Simulation summary

According to an optimally tuned hybrid (PBE-based), Ag2 In2 S1 Se3 [C2, #5] has a tuned share of exact exchange at short range of 30.0 % and a spread of the Wannier function that it's tuned on of 2.53 Å².

According to r2SCAN+rVV10, the (100) surface of fcc Y [Fm-3m] has a work function of 2.78 eV. In the lab, Y (hcp, P63/mmc) shows a work function of 3.1 eV (polycrystal).

At the r²SCAN level, PrAg3Te3 [R-3] (remark: 4f levels left out) shows a calculated band gap of 1.34 eV.

According to RPBE, Ce1 In6 Pd2 Sn1(105) [I4/mmm, #139] has a work function of 3.70 eV.

According to r2SCAN+D4, As3 Se4(0001) [R-3m, #166] has a work function of 4.49 eV.

At the HSE06 level, gamma-tellurium dioxide shows a calculated least direct gap of 4.58 eV, a density of 5.37 g/cm³ and an energy above competing phases of 11 meV/atom. Measurements on TeO2 (P41212) find a density of 6.02 g/cm³ (298 K). Measurements on TeO2 (alpha-TeO2 (paratellurite), P41212) find a smallest direct gap of 3.79 eV (powder, diffuse reflectance spectroscopy).

At the the study of doping limits (r2SCAN, against HSE06's band edges) level, KAlTe2 [I4/mcm] shows a n-type doping limit below the conduction-band bottom of 0.66 eV.

At the DD-r2SCANH with spin-orbit coupling level, In3AlO6 [R-3] shows a calculated band gap of 4.45 eV.

At the evGW0 from r2SCAN level, defect chalcopyrite HgIn2Te4 [I-4] shows a least direct gap by evGW0 of 1.52 eV. In experiments on it, the band gap is 0.86 eV (defect chalcopyrite, 298 K, structure assignment uncertain).

At the r²SCAN level, Nb4 O12 Sr3 [Im-3m, #229] shows a volume of 13.5 Å³/atom.

According to r²SCAN, a neutral C-site vacancy in C3 Ga1 V4 [P63/mmc, #194] has a change of the net moment by a vacancy of 0.00 μB.

At the r²SCAN level, the Cl interstitial in Ge1 In2 N4 Zn1 [I-42m, #121] shows a volume that one added Cl atom takes up of 18.4 Å³ and a change of the cell's net moment with one Cl atom added of 1 μB.